Simulation summary

[MACE-MPA-0 (machine-learned potential)] Ru3Ni2 (R-3m): energy of formation = 0.15 eV per atom
[PET-OMat-S (machine-learned potential)] orthorhombic Ca2 Ni1 Zn2 (Immm, No. 71): energy of formation = -0.24 eV per atom
[HSE06] orthorhombic Pb4 S1 Se2 Te1 (F222, No. 22), biaxially strained by -1.5% in the (110) plane: volume = 29.5 Å³ per atom
[rVV10] Mo2Ti2S3Te5 (P3m1): lowest optical phonon at the zone centre (negative if imaginary) = 13.01 cm⁻¹
[rVV10] B2 MgLa (Pm-3m): volume = 31.0 Å³ per atom [experiment: volume = 31.29 Å³/atom (diffraction)]
[vdW-DF2] monoclinic Cs1 I2 K1 O12 Ti2 (C2, No. 5), biaxially strained by +2.4% in the (001) plane: calculated smallest direct gap = 1.978 eV
[HSEsol] trigonal Pt4 Se7 Te1 (P3m1, No. 156): calculated band gap = 0.00 eV
[PET-OMat-S (machine-learned potential)] Sr2FeTaO6 (P4/mmm): elastic constant C44 = 80.16 GPa, Poisson's ratio (Hill average) = 0.249, longitudinal speed of sound in a polycrystal = 6.509 km/s, transverse speed of sound in a polycrystal = 3.765 km/s, elastic Debye temperature = 528.5 K
[r2SCAN+D3(BJ)] triclinic C4H5N3O2 (P1, No. 1), under an applied pressure of 3 GPa: volume = 8.1 Å³ per atom [experiment: C4H5N3O2 (P1) at ambient pressure: volume = 9.69 Å³/atom (105 K, diffraction)]
[HSE06] tetragonal Cu1 In3 Sr1 (I4mm, No. 107) (remark: without LO-TO splitting): top optical phonon = 178 cm⁻¹
[B3PW91] monoclinic Ag2 Hg1 S2 Se2 Sn1 (Cm, No. 8): calculated band gap = 0.97 eV
[LDA] trigonal Si5 Sn1 (P3m1, No. 156): density of states within about 0.4 eV of the Fermi level = 0.108 states/eV per atom
[optB88-vdW+U] Cd5NiO6 (P31m) (remark: doubtful: the run may have ended in a false, metastable or unconverged electronic or spin state): density of states within about 0.4 eV of the Fermi level = 0.198 states/eV per atom, spin polarisation near the Fermi level = -82.80 %, largest spin moment on one atom = 1.788 μB
[HSE12] trigonal Nb1 Se7 Te1 W3 (P3m1, No. 156), uniaxial strain ε = -3% along [1-100]: calculated band gap = 0.00 eV
[PBEsol] cubic Co1 Mo1 Ta1 Ti1 (F-43m, No. 216): volume = 14.5 Å³ per atom
[PBEsol] trigonal Cd5 Mg1 Se2 Te4 (P3m1, No. 156): mean electron mass = 0.07 electron masses